{"formula": "cubic barium zirconate", "experimental value": "band gap = 5.3 eV (cubic perovskite)", "xc": "PBEsol", "calculated widest gap in the density of states around EF [eV]": 3.168, "calculated occupied-unoccupied gap [eV]": 3.168}
{"formula": "Al3InGa2N6", "sg": "P1", "case": "Fe substituting for Al (site 2 of 3), 1 in 9", "xc": "r²SCAN+rVV10", "calculated widest gap in the density of states around EF [eV]": 1.972, "calculated occupied-unoccupied gap [eV]": 1.972}
{"formula": "orthorhombic MgZnO2", "sg": "Pmc21", "case": "neutral O vacancy (site 2 of 2), 32-atom cell", "experimental value": "Mg0.5Zn0.5O (alloy): band gap = 4.5 eV (film)", "xc": "HSEsol", "calculated widest gap in the density of states around EF [eV]": 3.213, "calculated occupied-unoccupied gap [eV]": 3.213}
{"formula": "trigonal Zr2S3Se", "sg": "P3m1", "xc": "optB88-vdW", "calculated widest gap in the density of states around EF [eV]": 0.400, "calculated occupied-unoccupied gap [eV]": 0.400}
{"formula": "MnHfO3", "sg": "R3c", "xc": "vdW-DF-cx", "calculated widest gap in the density of states around EF [eV]": 2.160, "calculated occupied-unoccupied gap [eV]": 2.160}
{"formula": "AlSe", "sg": "C2/m", "case": "neutral Se interstitial, 36-atom cell", "xc": "rev-vdW-DF2", "calculated widest gap in the density of states around EF [eV]": 1.628, "calculated occupied-unoccupied gap [eV]": 1.628}
{"formula": "monoclinic Ge2SiN4", "sg": "Pm", "case": "In dopant on a Ge site (site 3 of 4), 1 in 12", "xc": "PBEsol+D3", "remark": "doubtful: the moment doesn't fit the electron count, so bands are partly filled on this k-mesh", "calculated widest gap in the density of states around EF [eV]": 2.412, "calculated occupied-unoccupied gap [eV]": 0.000}
{"formula": "trigonal Ge2SbAsTe5", "sg": "P3m1", "case": "I dopant on a Te site (next to 3 Ge and 3 Sb), 20% I", "xc": "PBEsol", "calculated widest gap in the density of states around EF [eV]": 0.303, "calculated occupied-unoccupied gap [eV]": 0.000}
{"formula": "vacancy-ordered double perovskite rubidium hexabromostannate", "sg": "Fm-3m", "case": "Pb dopant on a Sn site, 1 in 4", "xc": "LDA", "calculated widest gap in the density of states around EF [eV]": 1.802, "calculated occupied-unoccupied gap [eV]": 0.634}
{"formula": "monoclinic GeSi2N4", "sg": "P21/m", "xc": "PBE", "calculated widest gap in the density of states around EF [eV]": 3.576, "calculated occupied-unoccupied gap [eV]": 3.576}
{"formula": "InAl3As4", "sg": "Cm", "xc": "optB86b-vdW", "calculated widest gap in the density of states around EF [eV]": 1.209, "calculated occupied-unoccupied gap [eV]": 1.209}
{"formula": "tetragonal GeSi3O8", "sg": "P-4", "case": "As dopant on an O site (next to 2 Si), 1 in 16", "xc": "LDA", "calculated widest gap in the density of states around EF [eV]": 2.081, "calculated occupied-unoccupied gap [eV]": 0.734}
{"formula": "monoclinic SnSiO4", "sg": "P21", "case": "neutral O interstitial, 24-atom cell", "xc": "HSE06@PBE", "calculated widest gap in the density of states around EF [eV]": 4.053, "calculated occupied-unoccupied gap [eV]": 4.053}
{"formula": "15R-ZnS", "sg": "R3m", "case": "neutral S vacancy (site 3 of 5), 40-atom cell", "experimental value": "undoped ZnS (sphalerite, F-43m): band gap = 3.7 eV (0 K)", "xc": "PBEsol", "calculated widest gap in the density of states around EF [eV]": 1.784, "calculated occupied-unoccupied gap [eV]": 1.784}
{"formula": "rhombohedral sodium hexafluoroarsenate", "sg": "R-3", "xc": "r²SCAN+rVV10", "calculated widest gap in the density of states around EF [eV]": 6.077, "calculated occupied-unoccupied gap [eV]": 6.077}
{"formula": "2H-gallium phosphide", "case": "under -1.5% of biaxial strain in the (0001) plane", "experimental value": "GaP (P63mc): band gap = 2.19 eV (nanostructure, film, 10 K, photoluminescence excitation)", "xc": "r²SCAN+D3(BJ)", "calculated widest gap in the density of states around EF [eV]": 1.714, "calculated occupied-unoccupied gap [eV]": 1.714}